formula; symmetry; case; method; remark; result; lab value
RuPdSi4; R-3m; neutral Pd-on-Ru antisite, 24-atom cell; PBE; -; density of states within about 0.4 eV of the Fermi energy 0.265 states/eV per atom; -
C6Ta5Zr; C2/m; (100) surface, thickness t = 9.6 Å; PBE; -; workfunction 4.07 eV; -
As2Ga3Sb; I-4m2; (100) surface, thickness t = 4.1 Å; PBE; -; conduction band minimum below the vacuum level 3.88 eV; -
ordered Ga0.8Al0.2P0.4As0.6; R3m; (11-20) surface, thickness t = 7.9 Å; optB88-vdW; -; E_vac − E_VBM 5.33 eV; -
Nb3W2C2N3; P3m1; neutral W vacancy (site 1 of 2), 40-atom cell; PBE; -; "average outward movement of the atoms coordinating the defect site 0.112 Å; maximum displacement of a host atom from its unrelaxed position 0.171 Å"; -
niobium nitride; -; thin film exposing the (10-10) face, thickness: approx. 8 Å; LDA; -; density of states within about 0.2 eV of the Fermi energy 0.491 states/eV per atom; -
WVSe2Te2; P-6m2; neutral Se interstitial, 24-atom cell, from the pure elements; SevenNet-0 (machine-learned potential); doubtful: it includes the strain energy of another functional's geometry; formation enthalpy 1.26 eV; -
RhPt; P4/mmm; -; AM05; doubtful: it includes the strain energy of another functional's geometry; mixing enthalpy (reference states: Pt and Rh, both in space group Fm-3m) -12.16 meV atom⁻¹; -
LuCoMnSi2; I-4m2; -; PET-OMat-S (machine-learned potential); -; bulk modulus B0 130 GPa; -
cesium peroxide; Immm; -; PBEsol; -; electron effective mass m* 0.56 m_e; -
L10 titanium aluminide; -; (101) surface, thickness t = 4.6 Å; PBEsol; -; surface formation energy 1.93 J/m²; -
ZrNF; P21/c; -; PBEsol; -; "unit-cell parameter a 5.355 Å; length of lattice vector b 5.297 Å; length of lattice vector c 5.369 Å; density 5.506 g/cm^3; mean nearest-neighbour distance 2.137 Å; β angle of the conventional unit cell 100.3 degrees"; -
VWN2; Imm2; Nb substituting for V, 1 in 8; BLYP; -; density of states within about 0.4 eV of the Fermi energy 0.501 states/eV per atom; -
AlInN4ScY; Cm; -; PBE; -; E_f -0.98 eV/atom; -
Al2GeO7Si; Cm; substitutional Fe impurity at the Si site, 1-in-4 replacement; r2SCAN; -; "total spin moment per cell 4 Bohr magnetons; max. atomic spin moment ms 2.834 Bohr magnetons"; -
alpha-thorium silicate; -; (110) surface, thickness t = 12.6 Å; r2SCAN+D3(BJ)-ATM; -; conduction band minimum below the vacuum level 2.49 eV; -
rock-salt ZnO; Fm-3m; (001) surface, 4.3 Å film; PBE; -; E_vac − E_VBM 5.19 eV; ZnO (P63mc): ionisation energy = 7.92 eV
GeO8Si2Ti; Immm; neutral Si vacancy defect, 36-atom host supercell; r2SCAN; -; "calculated largest energy gap near the Fermi level 1.680 eV; calculated ε(lowest unoccupied) − ε(highest occupied) 0.030 eV"; -
C2Cs2Pt; P-3m1; (11-20) surface, thickness t = 11.2 Å; PBEsol; -; surface formation energy 0.27 J/m²; -
PtGe2; Pnnm; Ga substituting for Ge, under +1% of biaxial strain in the (100) plane, 12.5% Ga; PBE; -; "unit-cell parameter a 5.795 Å; length of lattice vector b 6.344 Å; length of lattice vector c 3.009 Å; average nearest-neighbor distance at the 4-coordinate dopant site 2.585 Å; ΔV_atom/V_atom 0.469 %"; -
C3GeSi3Sn; Pmm2; neutral C vacancy defect (3-fold site), 32-atom supercell, referenced to the pure elements; PBE; -; formation enthalpy 1.71 eV; -
Al6P4SbAs; Cm; (010) surface, 17.9 Å film; HSE06@PBE; -; calculated VBM–CBM gap 1.21 eV; -
Ge2Si3Sn; Imm2; neutral Si-on-Sn antisite defect, 30-atom supercell, referenced to the pure elements; PBEsol; -; formation enthalpy -0.36 eV; -
WS2; P63/mmc; sheet, 1 layer; PBE+D3(BJ); -; "mean nearest-neighbour distance 2.411 Å; thickness excluding van der Waals radii 3.155 Å; unit-cell parameter a 3.158 Å"; -
SiC; R3m; under -1% of biaxial strain in the (111) plane; PBE+D3(BJ); -; "calculated largest energy gap near the Fermi level 1.543 eV; calculated ε(lowest unoccupied) − ε(highest occupied) 1.543 eV"; unstrained SiC (4H, P63mc): band gap = 3.25 eV (indirect)
Ga4AsP3; P-43m; -; WC; -; average volume per atom 21.2 A^3/atom; -
aluminum tantalate; C2/m; -; PET-OMAD-S+D3(BJ) (machine-learned potential); -; average volume per atom 11.7 A^3/atom; volume = 11.73 Å³/atom (diffraction)
ScAlO3; C2/m; (001) surface, 11.5 Å film; PBEsol; -; E_vac − E_VBM 6.52 eV; -
CNY; C2/m; (010) surface, thickness t = 9.3 Å; r2SCAN; -; conduction band minimum below the vacuum level 2.36 eV; -
ordered CsCl0.5Br0.5; R-3m; (10-10) surface, thickness t = 4.4 Å; PBE; -; "mean nearest-neighbour distance 3.289 Å; film thickness t from the outermost nuclear positions 7.955 Å; shortest interatomic contact 3.139 Å"; -
B4CoMn; Pmm2; -; PBEsol; -; "density of states within about 0.2 eV of the Fermi energy 0.265 states/eV per atom; G_VRH 165.1 GPa; isotropic Young's modulus in the Voigt–Reuss–Hill (VRH) scheme 415.4 GPa; polycrystalline Poisson's ratio ν (Hill average) 0.258; vL (polycrystal) 9.409 km s⁻¹; polycrystalline shear wave velocity 5.371 km s⁻¹"; -
GeHfO8TiZr; I-4; -; PBE0; doubtful: it includes the strain energy of another functional's geometry; alloy formation enthalpy from the I-4 parent compounds HfZr2TiO8 and HfGe2TiO8 -58.54 meV atom⁻¹; -